At the r²SCAN+rVV10 level, triclinic C14H26Cu2N4O10 (P-1) shows a magnetic moment of 0.02 μ_B/atom.
At the r2SCAN level, CrRh2Pt (P4/mmm) shows a magnetic moment of 0.00 μ_B/atom.
At the r2SCAN level, cubic InCoFeNb (F-43m) shows a magnetic moment of 0.00 μ_B/atom.
At the r2SCAN level, ZrFeB4 (Pbam) shows a magnetic moment of 0.00 μ_B/atom.
According to r2SCAN, V2AuAl (P4/mmm) has a magnetic moment of 0.00 μ_B/atom.
According to r2SCAN, monoclinic NpCr2K2S6 (C2/m) has a magnetic moment of 0.82 μ_B/atom.
At the r²SCAN+U+rVV10 level, monoclinic TiCaKBr6 (C2/c) shows a magnetic moment of 0.11 μ_B/atom.
According to r²SCAN+rVV10, tetragonal VNi2Se4 (P-42m) has a magnetic moment of 0.00 μ_B/atom.
At the r2SCAN level, orthorhombic FeZrSc2 (Cmcm) shows a magnetic moment of 0.00 μ_B/atom.
Experimentally, GdTaO4 (C2/c) has a saturation moment per atom of 1.147 μB (powder, saturating magnetisation at 2 K and 9 T). At the r2SCAN level, GdTaO4 (Cmc21) shows a magnetic moment of 0.00 μ_B/atom.
At the r2SCAN level, Zr2Fe7 (C2/m) shows a magnetic moment of 1.73 μ_B/atom.
At the r2SCAN level, Hf2VCo3 (R-3m) shows a magnetic moment of 0.00 μ_B/atom.
At the r2SCAN level, orthorhombic UCrLiSe4 (Imma) shows a magnetic moment of 0.71 μ_B/atom.
According to r2SCAN, Sc2MgCo2 (P4/m) has a magnetic moment of 0.22 μ_B/atom.
According to r²SCAN+rVV10, monoclinic IrCaCl6 (C2/m) has a magnetic moment of 0.00 μ_B/atom.
According to r²SCAN+U, gamagarite (Ba2FeV2O9H) has a magnetic moment of 0.00 μ_B/atom.
According to r²SCAN+rVV10, RbLi3Np2S6 (C2/m) has a magnetic moment of 0.00 μ_B/atom.
According to r²SCAN+U, tetragonal WCuBa2O6 (I4/mmm) has a magnetic moment of 0.00 μ_B/atom.
According to r²SCAN+U, monoclinic Ni2UO10P2 (C2/m) has a magnetic moment of 0.00 μ_B/atom.
At the r²SCAN+U level, monoclinic WInSr2O6 (P2_1/c) shows a magnetic moment of 0.10 μ_B/atom.
At the r2SCAN level, MgAuF6 (C2/c) shows a magnetic moment of 0.00 μ_B/atom.
At the r2SCAN level, monoclinic PtRh6Ni (C2/m) shows a magnetic moment of 0.00 μ_B/atom.
At the r²SCAN+rVV10 level, monoclinic MnBi2Tl3Se6 (C2/m) shows a magnetic moment of 0.34 μ_B/atom.
According to r2SCAN, tetragonal PtNi4 (I4/m) has a magnetic moment of 0.70 μ_B/atom.
According to r²SCAN+U, rhombohedral InScMn2O6 (R3) has a magnetic moment of 0.80 μ_B/atom.
According to r²SCAN+U, rhombohedral Ni2CuSbO6 (R3) has a magnetic moment of 0.00 μ_B/atom.
At the r²SCAN+U level, CuRu2O6 (C2) shows a magnetic moment of 0.04 μ_B/atom.
At the r2SCAN level, GdFe2AsN (Cmcm) shows a magnetic moment of 0.00 μ_B/atom.
At the r2SCAN level, orthorhombic FeTiSi2 (Pbam) shows a magnetic moment of 0.00 μ_B/atom.
According to r²SCAN+U, SrMn2(PO4)2 (P-1) has a magnetic moment of 0.00 μ_B/atom.
At the r2SCAN level, orthorhombic LaBaGe (Cmcm) shows a magnetic moment of 0.00 μ_B/atom.
Experimentally, InMnCu2 (Fm-3m) has a saturation moment per atom of 1.01 μB (L2_1 (Heusler), per Mn atom, from saturation magnetisation at 0 K, magnetic measurements). According to r2SCAN, L21 InMnCu2 has a magnetic moment of 1.00 μ_B/atom.